First-principles data

crystal, space group, functional, volume [Å³ per atom], lab value
Hf2N3Y, #164, DFT-r2SCAN, 12.4, -
AsKSe2, #9, r2SCAN+rVV10, 30.3, AsKSe2 (P1): volume 30.79 Å³/atom (diffraction)
AlGe2U, #123, DFT-r2SCAN, 19.0, -
In7BSe20, Cm, r2SCAN+rVV10, 26.9, -
TlInS2-III, P63/mmc, DFT-r2SCAN, 24.2, volume 23.63 Å³/atom (diffraction)
Ag4Cu4Al8Te15S, P1, HSEsol, 27.6, -
Al2Ca3O6, #166, r2SCAN+rVV10, 13.6, Al2Ca3O6 (Pm-3m): volume 13.43 Å³/atom (diffraction)
MgSeTeZn, #156, DFT-HSE06, 27.9, -
Ni15PdAl4, P4/mmm, DFT-r2SCAN, 11.1, -
CoNaO6SmW, #4, r2SCAN+rVV10, 11.5, -
Ba16Hf7MnO32, #123, DFT-r2SCAN, 16.4, -
AlGe3Mo2, #1, DFT-r2SCAN, 15.0, -